Simulation summary

compound & space group & case & experimental value & functional & calculated band gap [eV] \\
\hline
V2PdN & P63/mmc & using the Ti2PdN cell parameters & - & HSE06 & 0.0 \\
ordered Ga0.25Al0.75N & R3m & - & Ga0.25Al0.75N (alloy, wurtzite, P63mc): band gap 5.25 eV (film, 300 K, deep-UV photoluminescence) & evGW@r2SCAN & 4.6 \\
Sc4Au4Sn3Ge & P-43m & - & - & HSE12 & 0.5 \\
Ti2W2CN & I-4m2 & - & - & HSE06 & 0.0 \\
Ga5N2P2As & Imm2 & - & - & r2SCANh & 1.4 \\
BaSr2PbSb2O & I4mm & - & - & r2SCAN0+SOC & 1.5 \\
Li2O & Pnma & (001) biaxial strain, ε = +1.2% & unstrained Li2O (Fm-3m): band gap 8.0 eV (single crystal) & HSE06 & 7.4 \\
TaNbSb2O10 & Amm2 & - & - & HSE06 & 4.9 \\